{"compound": "LaNbO4", "space_group": "I41/a", "method": "GGA-PBEsol", "net spin moment [μB per atom]": 0.00}
{"compound": "tetragonal Li3CsTe2", "space_group": "P4/nmm, No. 129", "method": "G₀W₀@r2SCAN (with r2SCAN's spin-orbit coupling added)", "theoretical minimum direct band gap (G0W0+SOC) [eV]": 3.75, "theoretical ΔEg (direct minus fundamental, SOC-corrected G0W0) [eV]": 0.00}
{"compound": "monoclinic NbCaSr2N3", "space_group": "P21/m, No. 11", "method": "HSE", "theoretical band-gap energy [eV]": 1.54}
{"compound": "orthorhombic RbOH", "space_group": "Cmc21, No. 36", "method": "HSE", "theoretical band-gap energy [eV]": 5.46}
{"compound": "orthorhombic Li3P7", "space_group": "P212121, No. 19", "method": "r2SCANh", "theoretical band-gap energy [eV]": 2.61}
{"compound": "AuPClF3", "space_group": "P21/m", "method": "r2SCAN+rVV10", "crystal lattice energy [kJ mol⁻¹]": 100.9, "non-dispersion-corrected lattice energy [kJ mol⁻¹]": 55.1}
{"compound": "monoclinic MnTl2O4", "space_group": "C2/m, No. 12", "system": "double counting: following, kelvin: 600", "method": "PBEsol+DMFT at 600 K with no U on the anions, paramagnetic", "paramagnetic DMFT band gap [eV]": 0.0, "DMFT mass enhancement": 1.7, "Sommerfeld coefficient γ per formula unit from DMFT [mJ/(mol K²)]": 23.1, "largest PM-state long-lived site magnetic moment along one axis calculated with DMFT [Bohr magnetons]": 0.7, "largest instantaneous local magnetic moment along one axis from DMFT [Bohr magnetons]": 1.87}
{"compound": "monoclinic Ba2P7Cl", "space_group": "P21/m, No. 11", "method": "r2SCAN+rVV10", "volume [Å^3/atom]": 25.2, "experiment": "volume = 25.27 Å³/atom (diffraction)"}
{"compound": "orthorhombic AlMnSi", "space_group": "Fdd2, No. 43", "system": "ISPIN = 1", "method": "r²SCAN", "ΔEf [eV/atom]": -0.23}
{"compound": "monoclinic ZrNF", "space_group": "P21/c, No. 14", "method": "r2SCANh", "ΔEf [eV/atom]": -2.88}
{"compound": "orthorhombic CuYBaS3", "space_group": "Cmcm, No. 63", "system": "gap: HSE06, wavelength: 589, thickness: 500", "method": "r2SCAN with independent particles and HSE06's gap, at 589 nm", "index of refraction at λ = 589 nm (if hν is below the direct bandgap)": 2.54, "double refraction at 589 nm (if that is longer than the direct-gap wavelength)": 0.084}
{"compound": "monoclinic Al3FeO6", "space_group": "Pc, No. 7", "method": "r2SCAN+U", "rigidity modulus [GPa]": 138.4, "Young's modulus E [GPa]": 349}